Computed values

compound  symmetry  system  functional  remark  result  measured
Ba₂PtPd  P2₁/m  -  SG4  -  formation enthalpy -0.54 eV per atom  -
Ti₃RhCo₈  P2/m  -  r2SCAN  doubtful: two programs disagree under PBEsol  unit-cell parameter a 5.162 angstrom; unit-cell edge length c 8.068 angstrom; mean nearest-neighbour distance 2.523 angstrom  -
Pd₆SnAs  C2/m  -  r2SCAN  -  electronic density of states near the Fermi level (within about 0.4 eV) 0.486 states/eV per atom  -
TaNbNi  Fmmm  -  r2SCAN  -  calculated energy gap 0.00 eV  -
GeSi6C  R3m  (11-20) surface, 9.2 Å film  r2SCAN  -  work function φ 5.05 eV  -
GeSb₂Se₄  R3m  two-dimensional (2D) nanosheet, 1-layer  LAK  doubtful: it includes the strain energy of another functional's geometry  formation enthalpy -0.10 eV per atom  -
AuHS  Aem2  two-dimensional (2D) nanosheet, 3 layers thick  optB88-vdW  -  VBM depth below vacuum 4.95 eV  -
UAsS  I4/mmm  -  r2SCAN  doubtful  volume per atom 21.5 Å3/atom  UAsS (P4/nmm): volume 20.18 Å³/atom (diffraction)
orthorhombic perovskite magnesium titanate  -  -  rigid-ion Morse (force field)  -  volume per atom 10.1 Å3/atom  MgTiO3 (R-3): volume 10.25 Å³/atom (diffraction)
Co2CuSi2  P4/mbm  Rh substituting for Co, 1 in 12  HSE06  -  substitution energy E_sub -1.13 eV  -
Hf₂Ta₂CN₃  P-3m1  -  r²SCAN+D3(BJ)  -  volume per atom 11.1 Å3/atom  -
NiAg₁₁Sn₄  Pmm2  indium-on-tin substitution (site 1 of 4), 1 of 8 replaced  r²SCAN+SOC  -  electronic density of states near the Fermi level (within about 0.4 eV) 0.317 states/eV per atom  -